Al5As2NPSb (#8) was studied in SevenNet-l3i5 (machine-learned potential), where its formation energy equals -0.44 eV per atom.
Within r2SCAN meta-GGA, S2TeZn3 (#119) is found to have a mean electron effective mass of 0.17 electron masses.
inverse Heusler CoFe2Si ((001)-plane biaxial strain: +1.5%) was studied in SCAN, where its net magnetic moment equals 1.26 μB per atom. Experiment gives unstrained CoFe2Si (F-43m) a saturation moment per atom of 1.3 μB (polycrystal, 1.8 K, SQUID magnetometry).
CoNi2Fe3 (C2/m) was studied in r2SCAN meta-GGA (remark: doubtful: it relaxed to a cell whose proportions differ from the given one's by over 8%), where its net magnetic moment equals 2.01 μB per atom.
Within r2SCAN0, Ba3OSe2 (#164) (at the lattice parameters of Ba3OS2) is found to have a computed smallest direct gap of 3.732 eV.
Within MEAM (force field), CoMn (#51) ((001)-plane biaxial strain: +0.5%) is found to have an energy relative to the unstrained cell of 0.435 meV/atom and a mean in-plane stress, positive in tension of 1.249 GPa.
Within AM05, Co2Cr (#71) (remark: doubtful: it includes the strain energy of another functional's geometry) is found to have a formation energy of 0.03 eV per atom.
AgAuAl2S4 (I-4) was studied in PBEsol+D3, where its volume equals 20.3 Å³ per atom.